MACE-MPA-0 (machine-learned potential) run on AgMnO2 (Cmcm) finished: shear modulus (VRH average) = 38.73 GPa, polycrystalline Young's modulus (Hill) = 102.9 GPa
PET-OMat-S (machine-learned potential) run on CoCuAl2 (P4/mmm, tetragonal) finished: shear modulus (VRH average) = 66.29 GPa, polycrystalline Young's modulus (Hill) = 171.8 GPa, elastic tensor component C11 = 192.7 GPa, elastic tensor component C12 = 115.9 GPa, elastic tensor component C13 = 120.9 GPa, elastic tensor component C33 = 164.1 GPa
PET-OMAD-S (machine-learned potential) run on CsCl-type RuSi (Pm-3m, cubic) finished: shear modulus (VRH average) = 113.6 GPa, polycrystalline Young's modulus (Hill) = 295.8 GPa, relative energy E_rel (reference: P213 structure) = -13.34 meV per atom, ν_H = 0.302, v_L (polycrystal) = 6.784 km/s, aggregate shear-wave velocity V_S = 3.610 km/s
MACE-MPA-0 (machine-learned potential) run on V4ZnC3 (P63/mmc, hexagonal) finished: shear modulus (VRH average) = 124.2 GPa, polycrystalline Young's modulus (Hill) = 317.5 GPa, elastic tensor component C11 = 389.1 GPa, elastic tensor component C12 = 145.4 GPa, elastic tensor component C13 = 166.8 GPa, elastic tensor component C33 = 415.0 GPa
PET-MAD-S 1.6 (machine-learned potential) run on rock-salt SnSe (Fm-3m) finished: shear modulus (VRH average) = 25.98 GPa, polycrystalline Young's modulus (Hill) = 66.52 GPa, elastic tensor component C11 = 118.0 GPa, elastic tensor component C12 = 16.65 GPa, elastic tensor component C44 = 16.04 GPa, ν_H = 0.280 [expt.: SnSe (α, Pnma): shear modulus 16 GPa, Young's modulus 39 GPa, Poisson's ratio 0.22]
DFT-r2SCAN run on wurtzite GaAs (P63mc, hexagonal) finished: shear modulus (VRH average) = 46.47 GPa, polycrystalline Young's modulus (Hill) = 115.3 GPa, elastic tensor component C11 = 142.4 GPa, elastic tensor component C12 = 47.53 GPa, elastic tensor component C13 = 30.52 GPa [expt.: GaAs (F-43m): shear modulus 46.6 GPa; GaAs (zincblende, F-43m): Young's modulus 120 GPa]
PET-OMAD-S (machine-learned potential) run on CsCl-type YMg finished: shear modulus (VRH average) = 21.33 GPa, polycrystalline Young's modulus (Hill) = 54.47 GPa, elastic tensor component C11 = 51.40 GPa, elastic tensor component C12 = 35.32 GPa, elastic tensor component C44 = 39.99 GPa, ν_H = 0.277 [expt.: shear modulus 26.8 GPa (Voigt average from measured stiffnesses), C11 53.3 GPa, C12 36.4 GPa, C44 39 GPa]
MACE-MPA-0 (machine-learned potential) run on Hf2PtNiSi2 (P21/m, monoclinic) finished: shear modulus (VRH average) = 91.92 GPa, polycrystalline Young's modulus (Hill) = 236.9 GPa
DFT-PBEsol run on MgS (F-43m) finished: shear modulus (VRH average) = 18.22 GPa, polycrystalline Young's modulus (Hill) = 49.39 GPa, elastic tensor component C11 = 69.87 GPa, elastic tensor component C12 = 50.62 GPa, elastic tensor component C44 = 27.89 GPa
PET-OMat-S (machine-learned potential) run on Zn6SSe2Te3 (P3m1) finished: shear modulus (VRH average) = 23.71 GPa, polycrystalline Young's modulus (Hill) = 61.19 GPa, elastic tensor component C11 = 85.38 GPa, elastic tensor component C12 = 32.57 GPa, elastic tensor component C13 = 26.79 GPa, elastic tensor component C33 = 95.22 GPa
MACE-MPA-0 (machine-learned potential) run on Ca2FeH6 (Fm-3m, cubic) finished: shear modulus (VRH average) = 49.01 GPa, polycrystalline Young's modulus (Hill) = 119.1 GPa, elastic tensor component C11 = 154.8 GPa, elastic tensor component C12 = 27.13 GPa, elastic tensor component C44 = 41.02 GPa, ν_H = 0.215
MACE-MPA-0 (machine-learned potential) run on Ni3Ag3Ga2 (Pmmm) finished: shear modulus (VRH average) = 38.32 GPa, polycrystalline Young's modulus (Hill) = 103.5 GPa